{"compound": "Cs2Rb2Ag3AuS2Se2", "space_group": "P1", "method": "DFT-r2SCAN", "volume [Å³/atom]": 37.2}
{"compound": "YBiO3", "space_group": "C2/c, #15", "system": "substitutional As impurity at the Bi site, substitution level 1/8", "method": "DFT-HSE06", "computed widest gap near the Fermi level [eV]": 4.246, "computed gap between filled and empty levels [eV]": 4.246, "measured": "YBiO3 (defective fluorite-type cubic, Fm-3m): smallest direct gap 3.6 eV (film, spectroscopic ellipsometry and optical transmission)"}
{"compound": "HfZr3SeTe7", "space_group": "Pm, #6", "system": "neutral missing Te atom (site 2 of 7), calculated in a cell of 24 atoms", "method": "HSE06+D3(BJ)", "density of states within about 0.4 eV of the Fermi level [states/eV per atom]": 0.221}
{"compound": "SrIr2Zn", "space_group": "R-3m, #166", "system": "neutral missing Ir atom, calculated in a cell of 32 atoms", "method": "DFT-HSE06", "density of states within about 0.4 eV of the Fermi level [states/eV per atom]": 0.474}
{"compound": "Mg2Rh3In", "space_group": "P4/mmm, #123", "system": "substitutional Sn impurity at the In site, substitution level 1/4", "method": "WC", "remark": "doubtful: it includes the strain energy of another functional's geometry", "substitution energy [eV]": -0.52}
{"compound": "Ti2CPb", "space_group": "C2/m, #12", "method": "DFT-HSE06", "volume [Å³/atom]": 15.5}
{"compound": "MgHf4Zn", "space_group": "P4/mmm, #123", "system": "(110) surface, thickness t = 8.9 Å", "method": "DFT-PBEsol", "density of states within about 0.2 eV of the Fermi level [states/eV per atom]": 1.107}
{"compound": "ScVAu4", "space_group": "P4/mmm, #123", "method": "WC", "density of states within about 0.4 eV of the Fermi level [states/eV per atom]": 0.617, "spin polarisation near the Fermi level [%]": 45.93, "largest spin moment on one atom [μB]": 1.895}
{"compound": "Mg6IrPd2", "space_group": "P-3m1, #164", "system": "neutral missing Pd atom, pure-element reservoirs, 36-atom supercell", "method": "MACE-MPA-0 (machine-learned potential)", "defect formation energy [eV]": 1.94}
{"compound": "IrNiGe2", "space_group": "Pmc21, #26", "system": "(110) surface, thickness t = 9.1 Å", "method": "LDA (VWN)", "density of states within about 0.2 eV of the Fermi level [states/eV per atom]": 0.486}
{"compound": "A15 Nb3Ge", "space_group": "Pm-3n", "system": "Mg substituting for Nb, 4.17% Mg", "method": "mBEEF", "density of states within about 0.4 eV of the Fermi level [states/eV per atom]": 0.881}
{"compound": "Sr2PdCuAs4", "space_group": "Amm2, #38", "system": "(110) surface, thickness t = 7.9 Å", "method": "DFT-r2SCAN", "surface energy [J/m2]": 0.73}
{"compound": "VAu8", "space_group": "I4/mmm, #139", "method": "DFT-HSE06", "remark": "not the ground state", "computed band gap [eV]": 0.00}
{"compound": "CsRb3F8", "space_group": "Immm", "method": "BEEF-vdW", "remark": "doubtful: it includes the strain energy of another functional's geometry", "energy of formation [eV/atom]": -1.87}
{"compound": "InAl4BAs6", "space_group": "P3m1, #156", "system": "substitutional Ti impurity at the In site, substitution level 1/4", "method": "r²SCAN+rVV10", "remark": "doubtful: it includes the strain energy of another functional's geometry", "substitution energy [eV]": -0.40}
{"compound": "PbCdOCl2", "space_group": "P21/c, #14", "system": "(010) surface, thickness t = 12.1 Å", "method": "DFT-HSE06", "electron affinity [eV]": 3.28}